First-principles data

With r2SCAN+rVV10, we obtain for Cs4Ti2Si2S11 [P1, triclinic] (spin-unpolarized) an average volume per atom of 31 Å^3/atom.
With DFT-r2SCAN, we obtain for YFe4Al4Si4 [I4/mmm] an average volume per atom of 13 Å^3/atom.
Calculations on Tl2PbTe2 [R3m, rhombohedral] with r2SCAN+rVV10 yield an average volume per atom of 35 Å^3/atom.
With r2SCAN+D4, we obtain for TaXeF7 [P1, triclinic] an average volume per atom of 18 Å^3/atom.
With DFT-r2SCAN, we obtain for Ho2OsGe2 [C2/m] an average volume per atom of 20 Å^3/atom.
Calculations on BaYCuMnO5 [P4/nmm, tetragonal] with DFT-HSE06 yield an average volume per atom of 13 Å^3/atom.
Calculations on K4AuTlSn3 [Cc, monoclinic] with DFT-PBE yield an average volume per atom of 38 Å^3/atom.
With DFT-PBE, we obtain for Ag(BF4)F [P4/n, tetragonal] an average volume per atom of 14 Å^3/atom. Experimentally, it has a volume of 12.86 Å³/atom (diffraction).
With r2SCAN+U, we obtain for MnRuO4 [P21/c] an average volume per atom of 10 Å^3/atom.
Calculations on ScNiGa2 [Cmcm, orthorhombic] with DFT-r2SCAN yield an average volume per atom of 15 Å^3/atom. Measurements on it find a volume of 15.59 Å³/atom (diffraction).
With DFT-PBE, we obtain for Gd2NiZn3 [Pmc21, orthorhombic] an average volume per atom of 19 Å^3/atom.
With DFT-r2SCAN, we obtain for FeNiGe [Cmcm, orthorhombic] an average volume per atom of 12 Å^3/atom.
With DFT-r2SCAN, we obtain for NaReN2 [P-6m2] an average volume per atom of 10 Å^3/atom.
With r2SCAN+D4, we obtain for As4S5 [P21/m] an average volume per atom of 26 Å^3/atom. As measured, it has a volume of 25.16 Å³/atom (diffraction).
Calculations on Rb3SbS2F4 [P3m1] with r2SCAN+rVV10 yield an average volume per atom of 24 Å^3/atom.
Calculations on ScNiSb [Pnma] with DFT-PBE yield an average volume per atom of 18 Å^3/atom.